First-principles data

When the ordered Sc$_{0.5}$In$_{0.5}$N(110) surface [P4/mmm] (4.6 Å film) is calculated with PBEsol, the CBM depth below vacuum is 3.83 eV.
We ran LDA on the (010) surface of IrPtSi2 [P21/m] (5.3 Å film) (remark: doubtful: it includes the strain energy of another functional's geometry) and found that its surface formation energy is 2.39 J/m2.
We ran PET-OMat-S (machine-learned potential) on Ge$_2$HgMg$_3$Se$_8$ [C2] and found that its heat of formation is -0.65 eV per atom.
We ran PBE on the ordered Cd$_{0.5}$Zn$_{0.5}$Te(11$\bar{2}$0) surface [P3m1] (6.8 Å film) and found that its VBM depth below vacuum is 5.48 eV.
When CGeSi$_2$ [P3m1] is calculated with PBE, the average DOS within approximately ±0.2 eV of the Fermi level is 0.186 states/eV per atom.
We ran CHGNet 0.3.0 (machine-learned potential) on the rutile-type O$_2$Si(001) surface (4.0 Å film) and found that its surface formation energy is 2.41 J/m2. As measured, O2Si (phase not stated) has a mean surface energy of 0.2577 J/m² (powder, filler surface in air, sum of dispersion and polar components, gravimetric wetting measurement).
When a 2D sheet of HfSe$_7$TeTi$_2$Zr is calculated with PBE (remark: doubtful), the average DOS within approximately ±0.4 eV of the Fermi level is 0.237 states/eV per atom.
When the δ-H$_2$Ti(111) surface [Fm$\bar{3}$m] (17.9 Å film) is calculated with PBE, the electron work function is 4.15 eV.
We ran r2SCAN on neutral H in an interstitial position in Al$_2$GaN$_4$Sc [Pm] (under +3% of biaxial strain in the (010) plane ({11-20} on the underlying hexagonal axes), 32-atom cell) and found that its calculated widest band gap in the vicinity of the Fermi level is 2.502 eV and its calculated HOMO-LUMO energy gap ΔE$_{HL}$ is 0.240 eV.
When zinc-blende CdS [F-43m] is calculated with SCAN, the calculated VBM–CBM gap is 1.48 eV. Experiment gives it a band gap of 2.5 eV (β, zincblende).
When ordered Ga$_{0.5}$Al$_{0.5}$P [P3m1] is calculated with PET-MAD-S 1.6 (machine-learned potential), the volume is 20.4 Å^3/atom.
When the anatase O$_2$Ti(100) surface [I4$_1$/amd] (5.7 Å film) is calculated with optB88-vdW, the VBM depth below vacuum is 7.22 eV. Measurements on O2Ti (anatase, I41/amd) find an ionisation energy of 7.3 eV (valence band maximum relative to vacuum).
We ran PBEsol on the alpha-GeTe(11$\bar{2}$0) surface [R3m] (10.4 Å film) and found that its surface formation energy is 0.40 J/m2.
When a (010) slab of InPb (about 10 Å thick ({110} on the underlying cubic axes), with Mg for the outermost In) is calculated with PBEsol, the average nearest-neighbor distance is 3.124 Å, the thickness t measured between outermost atomic centres is 8.420 Å and the shortest interatomic distance between a substituted site and the remainder of the film is 3.046 Å.
When a neutral Al monovacancy in γ-AlLiO$_2$ (32-atom cell, from the pure elements) is calculated with PBEsol, the formation enthalpy is 13.16 eV.
When a 2D sheet of GaIn$_5$SSe$_5$ [Cm] (2 layers) is calculated with PBE+D3(BJ), the average electron effective mass is 0.16 m_0.
We ran PBE on the (10-10) surface of Ti2CO [R-3m] (3.5 Å film) and found that its average DOS within approximately ±0.2 eV of the Fermi level is 0.631 states/eV per atom.
When a (10$\bar{1}$0) slab of NTa (about 8 Å thick) is calculated with WC, the electron work function is 4.39 eV.
When N-site C in hexagonal InN (1 in 18) is calculated with HSE03, the total spin moment per cell is 1 μ_B and the maximum atom-resolved spin moment is 0.314 μ_B.
We ran HSE06@PBE on a 2D sheet of MoS$_2$Se$_2$W [Cm] (3 layers) and found that its calculated VBM–CBM gap is 1.56 eV. In the lab, MoS2Se2W (alloy, P63/mmc) shows an optical gap of 1.74 eV (nanostructure, UV-Vis absorbance).
When NbSi$_6$Ta$_2$ [C222] is calculated with PET-OMat-S (machine-learned potential), the volume is 14.7 Å^3/atom.
When a neutral Zn vacancy in smithsonite (ZnCO3) [R-3c] (40-atom cell, from the pure elements) is calculated with PBEsol, the formation enthalpy is 5.39 eV.
We ran PBEsol on MoO$_5$V [P4/n] and found that its average DOS within approximately ±0.4 eV of the Fermi level is 0.236 states/eV per atom, its spin polarization near the Fermi level is 24.54 % and its maximum atom-resolved spin moment is 0.552 μ_B. When MoO5V (P4/n) is measured, the ordered moment is 0.41 μB (for V, 2 K, neutron powder diffraction).
When Fe$_2$MnPt [Pmm2] is calculated with SCAN, the average DOS within approximately ±0.4 eV of the Fermi level is 0.677 states/eV per atom, the spin polarization near the Fermi level is -50.82 % and the maximum atom-resolved spin moment is 3.726 μ_B.
We ran LDA on a 2D sheet of GePb$_3$Se$_8$Sn$_4$ (remark: doubtful) and found that its calculated VBM–CBM gap is 0.69 eV.
We ran LDA on ordered Mg$_{0.5}$Zn$_{0.5}$F$_2$ [I4$_1$md] and found that its E$_{mix}$ (ref. MgF$_2$ and ZnF$_2$, both P42/mnm) is 7.044 meV/atom.
When Ge-site Cr in GeO$_3$Zn ilmenite (25% Cr) is calculated with PBEsol+U, the total spin moment per cell is 2 μ_B and the maximum atom-resolved spin moment is 2.420 μ_B.
When the (10-10) surface of ScAl3O6 [P-3m1] (5.4 Å film) is calculated with PBEsol (remark: doubtful: it includes the strain energy of another functional's geometry), the surface formation energy is 1.32 J/m2.
We ran r2SCAN on the wurtzite CdSe(10$\bar{1}$0) surface [P6$_3$mc] (15.2 Å film) and found that its CBM depth below vacuum is 4.58 eV. Experiment gives CdSe (P63mc) an electron affinity of 4.95 eV (approximate value).
We ran PBE on N substituting for O in spinel ZnGa2O4 [Fd-3m] (6.25% N) and found that its total spin moment per cell is 0.999 μ_B and its maximum atom-resolved spin moment is 0.394 μ_B.
When ordered Hg$_{0.5}$Cd$_{0.5}$Te [I$\bar{4}$2d] is calculated with LDA (remark: doubtful: the k-mesh, or the interpolation on it, may be too coarse), the VRH shear modulus G is 11.97 GPa, the Hill-averaged Young's modulus is 33.22 GPa, the elastic stiffness constant C$_{11}$ is 58.18 GPa, the elastic stiffness constant C$_{12}$ is 44.26 GPa, the elastic stiffness constant C$_{13}$ is 44.17 GPa and the elastic stiffness constant C$_{33}$ is 59.24 GPa.
We ran PBEsol on Bi$_2$O$_9$Si$_3$ [P6$_3$/m] and found that its a-axis length is 6.799 Å and its c-axis length is 9.597 Å.